{"formula": "MnNiCl2I2", "sg": "Cm, No. 8", "xc": "PET-OMat-S (machine-learned potential)", "remark": "doubtful: it includes the strain energy of another functional's geometry", "formation energy from the elements [eV per atom]": -0.68}
{"formula": "InGaAlN3", "sg": "P3m1", "case": "(11-20) surface, 9.9 Å film", "xc": "PBE", "ionization energy [eV]": 5.31}
{"formula": "ZrSnS4", "sg": "P2/m, No. 10", "case": "2D sheet, 1-layer", "xc": "PBE+D3(BJ)", "EA [eV]": 6.25}
{"formula": "PtCuAl4(1 0 1) surface", "sg": "P4/mmm, No. 123", "case": "6.7 Å thick", "xc": "PBEsol", "mean nearest-neighbour distance [Å]": 2.455, "distance between the top and bottom atomic planes of the slab [Å]": 4.833, "shortest interatomic distance [Å]": 2.438}
{"formula": "In2GaSe3", "sg": "Cm, No. 8", "case": "2D sheet, 2-layer stack", "xc": "LDA", "remark": "doubtful", "EA [eV]": 4.69}
{"formula": "ZrPI", "sg": "P3m1, No. 156", "case": "2D sheet, 1-layer", "xc": "r²SCAN+rVV10", "remark": "doubtful", "ionization energy [eV]": 6.84}
{"formula": "HfCoNiSi2", "sg": "C2/m, No. 12", "xc": "WC", "remark": "doubtful: it includes the strain energy of another functional's geometry", "formation energy from the elements [eV per atom]": -0.79}
{"formula": "GeSiN2O(0 1 0) surface", "sg": "Cm, No. 8", "case": "4.5 Å thick", "xc": "r²SCAN+rVV10", "ionization energy [eV]": 6.53}
{"formula": "RuPdGe2(1 0 0) surface", "sg": "P2_1, No. 4", "case": "14.5 Å thick", "xc": "r2SCAN", "remark": "doubtful: it includes the strain energy of another functional's geometry", "surface energy γ [J/m^2]": 0.93}
{"formula": "TiMoC(11-20) surface", "sg": "P3m1, No. 156", "case": "4.5 Å thick", "xc": "PET-OMat-S (machine-learned potential)", "surface energy γ [J/m^2]": 2.92}
{"formula": "AuInO2(10-10) surface", "sg": "R-3m, No. 166", "case": "3.8 Å thick", "xc": "PBEsol", "vacuum work function [eV]": 5.65}
{"formula": "AlIn3PAs3", "sg": "Amm2, No. 38", "xc": "PBEsol", "bulk elastic modulus [GPa]": 62}
{"formula": "Li2ZnCdP2", "sg": "P-4m2, No. 115", "case": "Sn on the P site, 12.5% Sn-doped", "xc": "PBE", "unit-cell edge length a [Å]": 4.260, "unit cell dimension c [Å]": 6.024, "average nearest-neighbor distance at the 8-coordinate dopant site [Å]": 2.716, "relative change in mean atomic volume [%]": 4.170}
{"formula": "CuPt-ordered In2PAs(11-20) surface", "sg": "R3m, No. 160", "case": "8.6 Å thick", "xc": "PBE", "EA [eV]": 4.06}
{"formula": "Al3GaSbAs3", "sg": "R3m", "xc": "LDA", "computed bandgap [eV]": 0.49}
{"formula": "Sn3GeO8", "sg": "Pmmm, No. 47", "case": "neutral interstitial F, 24-atom supercell, referenced to the pure elements", "xc": "PBEsol", "formation enthalpy [eV]": 1.07}
{"formula": "Ni3Sn2Sb2(1 1 0) surface", "sg": "C2/m, No. 12", "case": "11.4 Å thick", "xc": "PBEsol", "mean nearest-neighbour distance [Å]": 2.521, "distance between the top and bottom atomic planes of the slab [Å]": 10.70, "shortest interatomic distance [Å]": 2.461}
{"formula": "NbCrP", "sg": "Pnma, No. 62", "xc": "PBE", "remark": "doubtful: the cell's symmetry or starting geometry may have kept it from a lower structure", "unit-cell edge length a [Å]": 6.267, "cell parameter along the b axis [Å]": 3.536, "unit cell dimension c [Å]": 7.381, "measured": "a = 6.228, b = 3.526, c = 7.378 Å (orthorhombic TiNiSi-type, single crystal, 300 K, Pnma setting, single-crystal x-ray diffraction, on the paper's own axes)"}
{"formula": "PbAl2S4", "sg": "Cccm", "case": "Cd substituting for Al, 1 in 8", "xc": "PBEsol", "unit-cell edge length a [Å]": 6.019, "cell parameter along the b axis [Å]": 10.28, "unit cell dimension c [Å]": 10.22, "average nearest-neighbor distance at the 4-coordinate dopant site [Å]": 2.516, "relative change in mean atomic volume [%]": 0.307}
{"formula": "ZrGeO4(0 0 1) surface", "sg": "I4_1/a, No. 88", "case": "7.9 Å thick", "xc": "HSE06", "computed minimum direct energy gap [eV]": 5.695}
{"formula": "Cd8Zn3HgS2Se10", "sg": "P1, No. 1", "xc": "r2SCAN", "electron effective mass m* [m₀]": 0.10}
{"formula": "CdAl2O4", "sg": "I4_1/amd, No. 141", "case": "Cu on the Cd site, site fraction 1/4", "xc": "PBE", "total spin moment ms of the cell [Bohr magnetons]": 1, "max. atomic spin moment ms [Bohr magnetons]": 0.607}
{"formula": "GeSi5", "sg": "P-1, No. 2", "case": "Sb on the Ge site, site fraction 1/4", "xc": "optB88-vdW", "substitutional energy [eV]": 1.19}
{"formula": "Na4Fe2ZnCdAs4", "sg": "I-42m, No. 121", "xc": "PBEsol", "remark": "not the ground state", "density of states within about 0.4 eV of the Fermi energy [states/eV per atom]": 0.638, "spin polarisation near the Fermi level [%]": -63.17, "max. atomic spin moment ms [Bohr magnetons]": 2.754, "ΔH_mix relative to Na2FeZnAs2 (P-4m2) and Na2FeCdAs2 (P-4m2) [meV per atom]": -0.679}
{"formula": "SnBi(0 0 1) surface", "sg": "Cmce, No. 64", "case": "6.5 Å thick", "xc": "PBE", "remark": "doubtful: it includes the strain energy of another functional's geometry", "surface energy γ [J/m^2]": 0.34}
{"formula": "B1 LuSe", "xc": "LDA", "density of states within about 0.2 eV of the Fermi energy [states/eV per atom]": 0.465, "average vF [10⁵ m/s]": 8.719}
{"formula": "NaCl-type InSe(1 1 0) surface", "case": "4.2 Å thick", "xc": "PET-OMat-S (machine-learned potential)", "surface energy γ [J/m^2]": 0.23}
{"formula": "InAlTe3", "sg": "R-3", "case": "(0001) surface, 6.5 Å film", "xc": "PBEsol", "mean nearest-neighbour distance [Å]": 2.759, "distance between the top and bottom atomic planes of the slab [Å]": 3.417, "shortest interatomic distance [Å]": 2.743}
{"formula": "Rb2N2O3SeS2", "sg": "Pm, No. 6", "xc": "PBEsol", "⟨dNN⟩ for S [Å]": 1.713, "⟨dNN⟩ for Se [Å]": 1.891}
{"formula": "Y3Lu2AlO9", "sg": "P31m, No. 157", "xc": "r2SCAN", "formation energy from the elements [eV per atom]": -3.75}
{"formula": "Ru2ZnSi(1 1 0) surface", "sg": "P4/mmm, No. 123", "case": "6.2 Å thick", "xc": "PET-OMat-S (machine-learned potential)", "surface energy γ [J/m^2]": 1.80}
{"formula": "TiSnS2Te2", "sg": "P3m1, No. 156", "case": "As on the S site (next to 3 Sn), site fraction 1/8", "xc": "PET-MAD-S 1.6 (machine-learned potential)", "remark": "doubtful: it includes the strain energy of another functional's geometry", "substitutional energy [eV]": 1.09}